Calculated properties

We ran r²SCAN on A15 trimolybdenum silicide (Pm3̄n, No. 223) and found that its elongation of the equilibrium shape is 1, its flatness of the equilibrium shape is 1, its share of the equilibrium shape on its main form of face is 45.7 %, its mean surface energy of the equilibrium shape is 2.81 J/m², its formation energy of a 5 nm particle is -0.016 eV per atom and its sphericity of the equilibrium shape is 0.98.
When the (110) surface of Nb₅Sb₄ (I4/m, No. 87) is calculated with the study of adsorption in HSE06+D4 (starting from r2SCAN's structures), the adsorption energy of H by HSE06+D4 is 0.01 eV, the adsorption energy of S by HSE06+D4 is -1.18 eV and the adsorption energy of H less that of S by HSE06+D4 is 1.19 eV.
When KInTe₂ (I4̄2d, No. 122) is calculated with r2SCAN+rVV10, the volume is 39.0 Å³/atom. Experiment gives KInTe2 (I4/mcm) a volume of 33.78 Å³/atom (296 K, diffraction).
When Mg₂O(OH)₂ (P3̄m1, No. 164) is calculated with HSE, the calculated band gap is 5.82 eV.
When NaNb2O4(AsO4) (P21/c) is calculated with G0W0 with spin-orbit coupling, the calculated band gap is 4.92 eV.
When Rh2O3(II)-type diindium trioxide is calculated with HSE, the calculated band gap is 2.53 eV. In experiments on In2O3 (cubic, Ia-3), the band gap is 2.6 eV (indirect, forbidden).
When SrGa₂B₂O₇ (Cmcm, No. 63) is calculated with HSE, the calculated least direct gap is 6.11 eV.
When the (100) surface of PtBi₃ (Im3̄, No. 204) is calculated with RPBE, the adsorption energy of OH by RPBE is 0.35 eV, the adsorption energy of OOH by RPBE is 3.67 eV and the adsorption energy of OH less that of OOH by RPBE is -3.321 eV.